Within PBEsol, Cu$_{2}$MoTiGe$_{4}$ (P4mm) (remark: doubtful) is found to have a phonon-induced electrical resistivity parallel to the basal plane at 300 K of 87.64 μΩ cm, a phonon-limited electrical resistivity ρ$_{c}$ at 300 K of 102.4 μΩ cm, a λ$_{ep}$ of 0.337 and an electron MFP at 300 K of 4.775 nm. ordered BeZn$_{1.5}$Cd$_{0.5}$Se$_{2}$Te (P1) was studied in r2SCAN+SOC, where its formation energy equals -0.70 eV per atom. hexagonal Sb$_{2}$Te (+1% biaxial strain in the (0001) plane) was studied in r2SCAN+D3(BJ) (remark: without LO-TO splitting), where its highest optical phonon frequency at Γ equals 172 cm⁻¹. Experiment gives Sb2Te (P-3m1) a highest zone-centre phonon of 162 cm⁻¹ (film, Raman at room temperature). Within r2SCAN, Mg2ZnCdTe4 (Pm) (+2.4% biaxial strain in the (001) plane) is found to have an a-axis length of 7.598 Å, a b of 4.619 Å, a c-axis lattice parameter of 7.675 Å, a density of 4.542 g/cc, an average nearest-neighbor distance of 2.754 Å and a minimum distance from Cd to its nearest neighbors of 2.838 Å. Within vdW-DF-cx, RuRb$_{4}$O$_{4}$ (C2/m) (+2.25% shear strain between [100] and [010]) is found to have a maximum site-projected spin moment of 1.234 Bohr magnetons. ordered Mg$_{0.5}$Zn$_{0.5}$O (P4/nmm) (-1% biaxial strain in the (001) plane) was studied in DD-RSH-CAM, where its calculated electronic band gap equals 5.40 eV. Experimentally, Mg0.5Zn0.5O (alloy, P63mc) has a band gap of 4.5 eV (film). InAgTe$_{2}$ (I-42d) was studied in r2SCAN, where its a-axis length equals 6.519 Å, its c-axis lattice parameter equals 12.83 Å, its density equals 5.819 g/cc and its average nearest-neighbor distance equals 2.803 Å. When it is measured, a = 6.42, c = 12.59 Å (chalcopyrite, 298 K) and the density is 6.12 g/cm³ (chalcopyrite, X-ray). Within LDA, Ni2MnCu (C2/c) (remark: not the ground state) is found to have a density of states within about 0.4 eV of the Fermi energy of 1.141 states/eV per atom, a spin polarisation in the vicinity of the Fermi level of -10.76 % and a maximum site-projected spin moment of 3.126 Bohr magnetons. Ba$_{3}$As$_{2}$O$_{8}$ (R-3m) was studied in HSE06+BSE, where its E$_{b}$^exc of the direct-exciton ground state equals 1.087 eV and its 589 nm refractive index with excitonic contributions included equals 1.908. W$_{2}$MgCaO$_{8}$ (I-4) was studied in TASK, where its electron effective mass equals 2.99 mₑ. Within rMS-RPBEl, ordered Ti$_{3}$Te$_{0.5}$Se$_{1.5}$ (Amm2) (remark: doubtful: it includes the strain energy of another functional's geometry) is found to have a formation energy referenced to the I4/mmm phases of Ti$_{3}$Te$_{2}$ and Ti$_{3}$Se$_{2}$ of 4.545 meV per atom. LuTaO4 (I41/a) was studied in r2SCAN (remark: doubtful: two programs disagree under PBEsol), where its electron effective mass equals 2.05 mₑ. Within optB88-vdW, Pt$_{3}$Zr$_{3}$GeSi$_{2}$ (Imm2) is found to have a directionally averaged hole effective mass (harmonic mean) of 0.475 mₑ. MnCaF$_{6}$ (R-3) was studied in HSE06, where its calculated electronic band gap equals 5.64 eV. Mg3PtGa3Ge2 (P-62m) was studied in LDA (VWN), where its density of states within about 0.2 eV of the Fermi energy equals 0.179 states/eV per atom. Mn$_{2}$SrBa$_{2}$O$_{8}$ (R-3m) (-0.75% biaxial strain in the (0001) plane) was studied in HSE06, where its lowest Γ-point phonon frequency excluding acoustic modes (imaginary reported as negative) equals -51.83 cm⁻¹. nine-layer rhombohedral RuBaO$_{3}$ (+1.6% uniaxial strain along [0001]) was studied in r2SCAN (remark: without LO-TO splitting), where its highest optical phonon frequency at Γ equals 646 cm⁻¹. As measured, unstrained RuBaO3 (9-layer polytype, R-3m) has a highest zone-centre phonon of 625 cm⁻¹ (single crystal, 300 K, Raman scattering). Within HSE06, Al$_{6}$Zn$_{2}$Au (P-62m) is found to have a formation energy of -0.06 eV per atom. Al$_{3}$Au$_{4}$Hf (P4/mmm) was studied in PBEsol, where its formation energy equals -0.43 eV per atom. SnAgCd$_{2}$ (F-43m) was studied in r2SCAN, where its density of states within about 0.2 eV of the Fermi energy equals 0.478 states/eV per atom and its mean Fermi velocity ⟨v$_{F}$⟩ equals 10.86 10⁵ m/s. LuCsO$_{2}$ (P6$_{3}$/mmc) was studied in r2SCAN, where its directionally averaged hole effective mass (harmonic mean) equals 1.245 mₑ. Within PBEsol0+SOC, HfSrF$_{6}$ (Fm-3m) is found to have a calculated electronic band gap of 10.13 eV. ordered PbSe$_{0.5}$S$_{1.5}$ (Fmm2) was studied in TPSS, where its calculated electronic band gap equals 0.00 eV. Ni$_{4}$Pt (I4/m) was studied in r2SCAN+rVV10, where its magnetic moment equals 0.68 μB/atom. Within vdW-DF2, Al$_{3}$NPAs (P3m1) (+2% uniaxial strain along [1-100]) is found to have a V/N of 18.9 A^3/atom. IrV$_{2}$Ti (F-43m) was studied in HSE06, where its density of states within about 0.2 eV of the Fermi energy equals 0.666 states/eV per atom and its mean Fermi velocity ⟨v$_{F}$⟩ equals 4.256 10⁵ m/s. Cu$_{2}$NiTa (P4/mmm) was studied in HSE06, where its bulk modulus equals 181 GPa. CsPdBr3 (C2/m) was studied in HSE06, where its lowest Γ-point phonon frequency excluding acoustic modes (imaginary reported as negative) equals 17.38 cm⁻¹. SrTaO2 (C2/m) was studied in HSE06, where its formation energy equals -1.74 eV per atom. Within HSE06, Co$_{5}$Ge (P2/m) is found to have a density of states within about 0.4 eV of the Fermi energy of 0.328 states/eV per atom, a spin polarisation in the vicinity of the Fermi level of -21.29 % and a maximum site-projected spin moment of 1.882 Bohr magnetons. HgBaKSb (F-43m) was studied in vdW-DF3-opt2, where its formation energy equals -0.73 eV per atom. Rb$_{2}$NaN (C2) was studied in MACE-MPA-0 (machine-learned potential) (remark: doubtful), where its bulk modulus equals 16 GPa.